| Crystal | Symmetry | Case | experimental value | Method | Result |
|---|---|---|---|---|---|
| FeB-type SiTi | Pnma | - | formation enthalpy -164.6 kJ/mol (298 K) | rVV10 | formation energy -0.66 eV atom⁻¹ |
| L21 AlCo2Ti | - | - | ordered moment 0.35 μB (for Co) | optB86b-vdW | local spin moment on Co 0.60 μ_B |
| rhombohedral CsGeCl3 | R3m | on the r2SCAN+rVV10 structure | - | HISS | calculated band gap 2.77 eV |
| stannite-type CdCu2Se4Sn | - | - | a = 5.81 Å | revPBE+D3 | a-axis length 5.807 Å; c lattice constant 11.353 Å |
| monoclinic double perovskite NbO6Sr2Yb | - | - | a = 5.79, b = 5.817 Å (295 K, neutron powder diffraction, on the paper's own axes) | r2SCAN+D3 | a-axis length 5.770 Å; unit-cell parameter b 5.815 Å; c lattice constant 9.982 Å; lattice parameter β 125.10 degrees |
| GeP4Rb4S12 | C2/c | - | - | vdW-DF2 | a-axis length 12.592 Å; unit-cell parameter b 8.229 Å; c lattice constant 24.275 Å; lattice parameter β 99.91 degrees |
| HNa | Fm-3m | - | formation enthalpy -56.275 kJ/mol, or -0.29163 eV/atom (298.15 K) | HSEsol | formation energy -0.25 eV atom⁻¹ |
| antifluorite K2O | Fm-3m | - | formation enthalpy -361 kJ/mol (298 K) | PET-OMat (a learned potential that was trained on PBE), at its own relaxed structure and not DFT's | formation energy -1.02 eV atom⁻¹ |
| S3SnTl2 | C2/m | - | band gap 1.44 eV (monoclinic) | HSE06+D3 | calculated band gap 1.33 eV |
| RhSn2 | I4/mcm | - | volume 19.25 Å³/atom (diffraction) | SCAN | volume 19.4 A^3/atom |
| zircon-type HoO4P | - | - | volume 11.86 Å³/atom (diffraction) | RPBE | volume 12.5 A^3/atom |
| galaxite (Al2MnO4) | - | - | - | r2SCAN+rVV10 | volume 9.8 A^3/atom |
| GeLi4S4 | Pnma | - | band gap 4.13 eV (orthorhombic) | r2SCANh | calculated smallest direct band-gap energy E_g,dir 3.70 eV |
| Mo5Ge3 | P63/mcm | - | - | r2SCAN-L | local spin moment on Mo 0.00 μ_B |
| F6Rb2Zr | P-3m1 | - | - | PBE+D3 | highest Γ-point phonon frequency including LO-TO splitting 562 1/cm |
| Ge3La5 | P63/mcm | - | - | HSE06+D3 | net spin moment 0.19 μB/atom |